DFT results

With PET-OMAD-S (machine-learned potential), we obtain for NiCo<sub>3</sub>Si<sub>8</sub> (Pm-3m) a volume per atom of 12.6 A^3/atom. Calculations on β-Sn (I41/amd) (+0.8% biaxial strain in the (001) plane) with PBE+D3(BJ) yield a volume per atom of 27.4 A^3/atom. In the lab, unstrained Sn (I41/amd) shows a volume of 27.06 Å³/atom (298 K, diffraction). Calculations on CuSrP (P6<sub>3</sub>/mmc) with GGA-PBEsol yield a volume per atom of 20.1 A^3/atom. With PET-OMat-S (machine-learned potential), we obtain for TiAl (titanium monoaluminide) (P-6m2) (periodic 1/1 multilayer) a volume per atom of 16.6 A^3/atom. Calculations on ZnKSb (P6<sub>3</sub>/mmc) with PET-OMAD-S (machine-learned potential) yield a volume per atom of 30.4 A^3/atom. Experiment gives ZnKSb (P63/mmc) a volume of 31.24 Å³/atom (diffraction). Calculations on L12 scandium trialuminide (Pm-3m) (pressurized to 5 GPa) with PBE+D2 yield a volume per atom of 16.2 A^3/atom. Calculations on cubic ReO3 (Pm-3m) with SevenNet-0 (machine-learned potential) yield a volume per atom of 13.6 A^3/atom. As measured, ReO3 (Pm-3m) has a volume of 13.02 Å³/atom (diffraction). With PET-OMat-S (machine-learned potential), we obtain for rock-salt strontium monoselenide a volume per atom of 31.3 A^3/atom. Measurements on SrSe (Fm-3m) find a volume of 30.23 Å³/atom (diffraction). With GGA-PBE, we obtain for Ga3Sb2As (I-4m2) a volume per atom of 27.9 A^3/atom. Calculations on La<sub>3</sub>Ca (Pm-3m) with PET-OMAD-S (machine-learned potential) yield a volume per atom of 35.8 A^3/atom. Calculations on cubic BaSnO3 (Pm-3m) (at 5 GPa) with rigid-ion Morse (force field) yield a volume per atom of 13.6 A^3/atom. As measured, BaSnO3 (Pm-3m) at ambient pressure has a volume of 13.87 Å³/atom (diffraction). Calculations on hcp yttrium (P6<sub>3</sub>/mmc) with GGA-PBE yield a volume per atom of 32.8 A^3/atom. As measured, it has a volume of 33.01 Å³/atom (diffraction). With LDA, we obtain for hexagonal molybdenum monophosphide a volume per atom of 13.9 A^3/atom. Measurements on it find a volume of 14.35 Å³/atom (diffraction). Calculations on B2 AgSc with rSCAN yield a volume per atom of 19.9 A^3/atom. In experiments on it, the volume is 19.86 Å³/atom (diffraction). With PET-OMAD-S (machine-learned potential), we obtain for AlGa<sub>2</sub>P<sub>3</sub> (I-4m2) a volume per atom of 20.2 A^3/atom. With GFN1-xTB (tight binding), we obtain for In3AlP4 (P3m1) a volume per atom of 25.2 A^3/atom. With PET-OMAD-S (machine-learned potential), we obtain for face-centered cubic hafnium metal a volume per atom of 21.6 A^3/atom. Experiment gives Hf (P63/mmc) a volume of 22.38 Å³/atom (diffraction). Calculations on B2 PdBe with GGA-PBEsol yield a volume per atom of 11.0 A^3/atom. In experiments on it, the volume is 11.13 Å³/atom (diffraction). With GGA-PBE, we obtain for zinc-blende boron monophosphide (F-43m) a volume per atom of 11.7 A^3/atom. When it is measured, the volume is 11.77 Å³/atom (diffraction). With GGA-PBEsol, we obtain for GaInScN<sub>3</sub> (P3m1) ((0001) biaxial strain, ε = +1.5%) a volume per atom of 11.3 A^3/atom. Calculations on rhombohedral tetraaluminium tricarbide with LDA yield a volume per atom of 11.3 A^3/atom. When it is measured, the volume is 11.42 Å³/atom (diffraction). Calculations on cubic diamond (carbon) with GGA-PBEsol yield a volume per atom of 5.6 A^3/atom. In the lab, it shows a volume of 5.67 Å³/atom (diffraction). With GGA-PBEsol, we obtain for ZrHfC<sub>2</sub> (P4/nmm) (periodic 2/2 multilayer) a volume per atom of 12.5 A^3/atom. Calculations on rock-salt SnTe (Fm-3m) with r2SCAN+SOC yield a volume per atom of 32.3 A^3/atom. Experimentally, it has a volume of 31.55 Å³/atom (diffraction).